First-principles data

NaNbO3 (sodium niobium oxide) in P4mm, sheared by +3.6% between the [001] and [110] axes | DFT (LDA) | theoretical E_g: 1.86 eV; vs measured: unstrained NaNbO3 (Pbcm): band gap = 3.48 eV
NaBe4As3 in P4/mmm | hybrid DFT (HSE06) | theoretical E_g: 0.77 eV
Hf2NbS3Te3 in P3m1, (0001) in-plane biaxial strain of -2% | HSE06+D3(BJ) | theoretical E_g: 0.00 eV
intermetallic Sc4HfTaCo6 in I4/mmm | DFT (r2SCAN) | theoretical E_g: 0.00 eV
UAu2Si2 (uranium gold silicide) in P4/nmm | hybrid DFT (HSE06) (remark: not the ground state) | theoretical E_g: 0.00 eV; vs measured: UAu2Si2 (I4/mmm): band gap = 0 eV (a metal, no gap)
δ-WN in P-6m2, +3% uniaxial strain along [0001] | hybrid DFT (HSE06) | theoretical E_g: 0.00 eV
YPdAl5 in P4/mmm, -1% uniaxial strain along [100] | hybrid DFT (HSE06) | theoretical E_g: 0.00 eV
AlHBrI in P-3m1 | DFT (r2SCAN) (remark: doubtful: the gap is so narrow that the bands may be crossed or inverted) | theoretical E_g: 0.14 eV
C10H8I2N2Ni in C2/c | hybrid DFT (HSE06) | theoretical E_g: 2.33 eV
C6H4BrAsO2 in P1, at 2 GPa | HSE06+D3 | theoretical E_g: 2.89 eV
PdSn4 in Ccce | MS1 | theoretical E_g: 0.00 eV
intermetallic Y2HfIr3 in P4/mmm | DFT (PBEsol) | theoretical E_g: 0.00 eV
intermetallic Ti8Pt in I4/mmm, in the unit cell of Hf8Pt | r²SCAN+D3(BJ)-ATM | theoretical E_g: 0.00 eV
intermetallic Au2CuSn4 in C2/m, (010) in-plane biaxial strain of +1.5% | DFT (PBEsol) | theoretical E_g: 0.00 eV
urea phase IV (CH4N2O), at 2 GPa | HSE06+D3(BJ) | theoretical E_g: 7.23 eV
InGeP in P3m1 | DFT (r2SCAN) | theoretical E_g: 0.30 eV